Simulation summary

Task: estimate the DFT-r2SCAN result for ScZnGe (space group P63/mmc).
Answer: magnetization M 0.0 μB per atom

Q: What does DFT-r2SCAN give for Sr3Rh2O7 (space group I4/mmm)?
A: The modulus of rigidity (G) is 69 GPa and the Young modulus is 180 GPa.

Q: What does DFT-r2SCAN give for Tm2In3 (space group P4/m, #83) (remark: 4f moments left out)?
A: The magnetization M is 0.0 μB per atom.

Q: What does r²SCAN+rVV10 give for the (100) surface plane of TlLa4Te3 (space group I4/mmm, #139)?
A: The E_vac − EF is 3.1 eV.

Task: estimate the DFT-r2SCAN result for the (112) surface plane of Ni4SnAs3 (space group Imm2, #44) (non-spin-polarized).
Answer: γ_surf 1.0 J m⁻²

Task: estimate the r²SCAN, from the Fermi surface result for Pt4Cu5Al (space group P-1, #2).
Answer: average plasma frequency ωp 5.71 eV

Q: What does r²SCAN+rVV10 give for HgCd2Se3 (space group Imm2, #44)?
A: The D_calc is 6.41 g/cm³, the energy relative to competing phases is 12 meV atom⁻¹ and the E_coh per atom is 2.47 eV atom⁻¹.

Q: What does r²SCAN+rVV10 give for Zn2InPN4 (space group I-4)?
A: The calculated band gap is 1.8 eV.

Task: estimate the DFT-r2SCAN result for the (001) surface plane of Mn3Fe3Ga2 (space group Pmmm, #47).
Answer: γ_surf 1.9 J m⁻²

Q: What does DFT-r2SCAN give for Pr3Ni4Ga2 (space group C2/m, #12)?
A: The D_calc is 7.69 g/cm³, the energy relative to competing phases is -4 meV atom⁻¹ and the total DOS at the Fermi energy is 0.71 per eV per atom.

Task: estimate the r²SCANh result for CuBe2GaTe4 (space group I-42m, #121).
Answer: calculated smallest direct band-gap energy Eg,dir 2.35 eV, D_calc 5.53 g/cm³ and energy relative to competing phases 18 meV atom⁻¹

Task: estimate the r²SCAN+rVV10 result for the (116) surface plane of CaZn4Te5 (space group I-4m2, #119).
Answer: γ_surf 0.5 J m⁻²

Q: What does DFT-r2SCAN give for Y4Zn3Al (space group Pmmm)?
A: The D_calc is 5.25 g/cm³, the energy relative to competing phases is 5 meV atom⁻¹, the E_coh per atom is 3.47 eV atom⁻¹ and the total DOS at the Fermi energy is 0.74 per eV per atom.

Task: estimate the DFT-r2SCAN result for Sr2Cu2NpS5 (space group C2/m) (remark: the magnetic order is undecided).
Answer: magnetization M 0.0 μB per atom

Q: What does ensemble Monte Carlo (on r²SCAN's valleys corrected by HSE06) give for Ga4AsP3 (space group P-43m, #215)?
A: The electron peak velocity v_peak is 0.89 10⁷ cm/s, the E-field to attain 90% of max. electron velocity is 39 kV/cm, the Monte Carlo electron mobility along the field is 600 cm2/V·s, the mean electron energy ⟨E⟩ (F = 100 kV/cm) is 0.179 eV, the electron v_avg from x = 0 to 50 nm under an applied field of 100 kV/cm is 0.92 10⁷ cm/s and the electron drift velocity at 100 kV/cm is 0.80 10⁷ cm/s.

Task: estimate the DFT-HSE06 result for Cu2CdSnTe2Se2 (space group C2, #5).
Answer: magnetization M 0.0 μB per atom

Q: What does r²SCAN+U give for Zn2V4O9 (space group P-1)?
A: The compression modulus is 203 GPa.

Q: What does r²SCAN+rVV10 give for the (100) surface of Y2SnTe4 (space group C2/m)?
A: The γ_surf is 0.2 J m⁻².

Task: estimate the Boltzmann equation in r²SCAN result for CaZnO2 (space group Pna21, #33).
Answer: coherence fraction κC/(κP + κC) at 300 K from r2SCAN BTE calculations 7.09 %, κL,max/κL,min at 300 K (r2SCAN, BTE) 1.37, lowest directional κL at 300 K (r2SCAN) 5.58 W/m·K, mean relative spectral width of the phonon modes at 300 K from Boltzmann transport theory at the r²SCAN level 2.75 % and orientation-averaged phonon thermal conductivity at 300 K from r²SCAN Boltzmann transport calculations 6.51 W/m·K

Q: What does DFT-r2SCAN give for AlPO4 (space group I-4, #82)?
A: The average volume per atom is 15 A^3/atom.
In experiments on AlPO4 (I-4), the volume is 12.94 Å³/atom (diffraction).

Task: estimate the Boltzmann equation in r²SCAN, with La's mass set to 24.3 result for LaRhTeO6 (space group P-31c, #163) (temperature: 300, mass of: La, mass: 24.3).
Answer: wave-like tunneling fraction of the lattice thermal conductivity at 300 K from the Boltzmann transport equation in r2SCAN with the mass of one element altered 4.78 %, four-phonon contribution to the total scattering rate of heat-carrying phonons at 300 K with one element's mass modified (BTE, r2SCAN) 2.9 %, phonon MFP at 50% κL accumulation at 300 K from the r2SCAN BTE with the atomic mass of one element modified 34.1 nm, lattice thermal conductivity along the a axis at 300 K from the Boltzmann transport equation in r2SCAN with the atomic mass of one element changed 14.14 W/m·K, κL along b at 300 K (r2SCAN, phonon BTE, modified mass for one element) 14.14 W/m·K and c-axis lattice thermal conductivity at 300 K from the Boltzmann transport equation in r2SCAN with the atomic mass of one element altered 7.78 W/m·K

Task: estimate the DFT-r2SCAN result for polar orthorhombic ZrO2 (remark: without LO-TO splitting).
Answer: highest phonon wavenumber at q = 0 (without LO–TO splitting) 724 cm^-1
When ZrO2 (monoclinic, P21/c) is measured, the highest zone-centre phonon is 753 cm⁻¹ (powder, Raman spectroscopy).

Task: estimate the r²SCAN+U result for scheelite-type NaCeMo2O8 (space group I-4, #82).
Answer: highest Γ-point phonon frequency without LO–TO splitting 899 cm^-1, relative contribution of the strongest band to the total infrared intensity 31 %, integrated molar absorption coefficient of the strongest IR line 3195 km/mol per formula unit, volume-normalized sum of all IR mode intensities 62.19 km/mol per Å³ and wavenumber of the most intense infrared absorption band 789 cm^-1

Task: estimate the DFT-r2SCAN result for L21 Co2ZrSn.
Answer: absolute ratio of negative- to positive-Grüneisen mode contributions to thermal expansion at 300 K, calculated with r²SCAN 0.00 % and αV/3 at 300 K (r2SCAN, full QHA) 9.8 10⁻⁶/K

Q: What does DFT-r2SCAN give for the (100) surface plane of NaCl-type YAs?
A: The E_vac − EF is 3.9 eV.

Task: estimate the DFT-HSE06 result for DyPaO4 (space group P4/mmm, #123) (remark: 4f levels left out).
Answer: calculated smallest direct band-gap energy Eg,dir 4.36 eV and calculated Eg^SOC 3.97 eV

Task: estimate the DFT-r2SCAN result for Y2BiO2 (space group I4/mmm, #139).
Answer: ΔHf -2.9 eV atom⁻¹

Task: estimate the r²SCAN+D4 result for Ti3Te2 (space group I4/mmm).
Answer: modulus of rigidity (G) 30 GPa and Young modulus 74 GPa

Q: What does rev-vdW-DF2 give for Zr3Te2S4 (space group P3m1)?
A: The average volume per atom is 25 A^3/atom.

Task: estimate the DFT-r2SCAN result for Y8As4S3 (space group C2/m, #12).
Answer: D_calc 5.05 g/cm³, energy relative to competing phases 26 meV atom⁻¹, E_coh per atom 5.44 eV atom⁻¹ and total DOS at the Fermi energy 0.45 per eV per atom

Task: estimate the ensemble Monte Carlo (on r²SCAN's valleys corrected by HSE06) result for YAlSe3 (space group Cmcm, #63) (bands: hse06, direction: fastest, kelvin: 300, field: 100, length: 50).
Answer: electron v_avg from x = 0 to 50 nm under an applied field of 100 kV/cm 1.01 10⁷ cm/s and Monte Carlo electron mobility along the field 150 cm2/V·s

Task: estimate the DFT-r2SCAN result for CdSiP2 chalcopyrite.
Answer: lattice thermal conductivity along the most conductive direction at 300 K (BTE, r2SCAN) 13.09 W/m·K